DFT results

| Formula | Space group | System | Functional | Remark | Result | observed |
|---|---|---|---|---|---|---|
| Al2PAs | #160 | biaxially strained by -1.2% in the (11-20) plane | PBE+D4 | - | volume 21.2 Å³/atom | - |
| AgCuS | Pnma | +0.5% uniaxial strain along [010] | PET-OMAD-S+D3(BJ) (machine-learned potential) | doubtful: it relaxed to a cell whose proportions differ from the given one's by over 8% | energy relative to the unstrained cell 0.147 meV/atom; uniaxial stress, positive in tension 0.618 GPa | - |
| Pt3Ge | #12 | - | DFT-LDA | doubtful | density of states within about 0.2 eV of the Fermi level 0.231 states/eV per atom | - |
| NbZr4N5 | #166 | - | PET-OMAD-S (machine-learned potential) | - | shear modulus (Hill average) 133.4 GPa; Young's modulus (Hill average) 340.4 GPa; elastic constant C11 415.8 GPa; elastic constant C12 142.7 GPa; elastic constant C13 196.0 GPa; elastic constant C33 372.3 GPa | - |
| chromium dichloride (CrCl2) | #34 | - | DFT-LDA | - | calculated band gap 0.18 eV | - |
| GeTi3O8 | Cmmm | - | GGA-PBEsol | - | energy of formation -2.79 eV/atom | - |
| H4MnO2BrCl | #8 | - | MS2 | doubtful: it includes the strain energy of another functional's geometry | energy of formation -1.08 eV/atom | - |
| Sr2ZrOsO6 | P4/mmm | - | GGA-PBE | doubtful: it includes the strain energy of another functional's geometry | energy of formation -2.45 eV/atom | - |
| Co3Mn | #12 | - | DFT-LDA | doubtful: the run may have ended in a false, metastable or unconverged electronic or spin state | density of states within about 0.2 eV of the Fermi level 2.054 states/eV per atom; mean Fermi velocity 2.175 10⁵ m/s; largest spin moment on one atom 0.000 μB | Co0.75Mn0.25 (alloy, Fm-3m): ordered moment = 0.6 μB (for Co, average moment) |
| SnSiO4 | #5 | - | GGA-PBEsol | - | calculated smallest direct gap 2.404 eV | - |
| Ba2SrZrTi2O9 | Cmmm | - | rSCAN | - | mean electron mass 0.70 m_e | - |
| TiSSe | - | isolated sheet, with the lattice vectors of HfSSe | GGA-PBEsol | - | mean distance to the nearest neighbour 2.458 Å; height between the outermost atoms 2.943 Å; mean distance from the Ti site to its 6 nearest neighbours 2.520 Å | - |
| VTiO3 | #161 | - | PBE+rVV10L | - | net moment 0.00 μB/atom | - |
| Hf3S4Se2 | - | isolated sheet | DFT-LDA | - | electron affinity 5.34 eV | - |
| SiSn | P63mc | - | GFN1-xTB (tight binding) | - | volume 27.5 Å³/atom | - |
| zirconium disulphide (ZrS2) | #164 | - | DFT-LDA | without LO-TO splitting | top optical phonon 329 cm-1 | highest zone-centre phonon = 334 cm⁻¹ (1T trigonal, 300 K, micro-Raman spectroscopy) |